HgPbSe2 (space group P3m1, no. 156)
functional: DFT-r2SCAN
calculated direct gap E_g,dir: 0.807 eV

ordered Cd0.5Zn0.5Se (space group P-3m1, no. 164), constrained to the CdZnTe2 lattice
functional: r2SCAN+rVV10
calculated direct gap E_g,dir: 1.584 eV
expt.: unstrained Cd0.5Zn0.5Se (alloy, F-43m): band gap = 2.1 eV (experimental value quoted from Adachi's 2009 compilation)

beta-GaSe
functional: HSEsol
calculated direct gap E_g,dir: 1.638 eV
expt.: smallest direct gap = 1.97 eV (powder, diffuse reflectance)

ordered ZnTe0.25Se0.75 (space group P-43m, no. 215)
functional: DFT-r2SCAN
calculated direct gap E_g,dir: 1.615 eV

MoSe3TeW (space group P3m1, no. 156), [11-20] axis strained by -2.25%, remaining dimensions unchanged
functional: DFT (LDA)
calculated direct gap E_g,dir: 1.022 eV

NNb (space group I4_1md, no. 109)
functional: HSEsol
calculated direct gap E_g,dir: 1.132 eV

GaIn3SSe3 (space group P3m1, no. 156), under biaxial strain of +2.4% in the (0001) plane
functional: DFT-r2SCAN
calculated direct gap E_g,dir: 0.457 eV

GeO4Zr (space group P2/c, no. 13), constrained to the ZrSiO4 lattice
functional: HSE06@PBE
calculated direct gap E_g,dir: 5.809 eV

cuprite (Cu2O), under biaxial strain of -1.2% in the (001) plane
functional: HSE03
calculated direct gap E_g,dir: 1.811 eV
expt.: unstrained Cu2O (Pn-3m): band gap = 2.1 eV (298 K)

ordered Sn0.5Si0.5O2 (space group Cmmm, no. 65), +0.8% uniaxial deformation along [100]
functional: PBE0@PBE
calculated direct gap E_g,dir: 4.683 eV

Sb2Se2Te (space group R-3m, no. 166)
functional: HSE06@PBE
calculated direct gap E_g,dir: 0.443 eV

N5Sc3Y2 (space group R-3m, no. 166), under biaxial strain of +1% in the (0001) plane
functional: DFT-r2SCAN
calculated direct gap E_g,dir: 0.997 eV

ordered In0.25Al0.75P (space group R3m, no. 160), constrained to the InAl3As4 lattice
functional: DFT (LDA)
calculated direct gap E_g,dir: 0.968 eV

O8PbSi2Sn (space group Pmmm, no. 47)
functional: PBE0@PBE
calculated direct gap E_g,dir: 2.463 eV

AlBN2 (space group R3m, no. 160), at 10 GPa
functional: DFT-PBEsol
calculated direct gap E_g,dir: 3.803 eV

Ga5AlN6 (space group R3)
functional: DFT-r2SCAN
calculated direct gap E_g,dir: 2.743 eV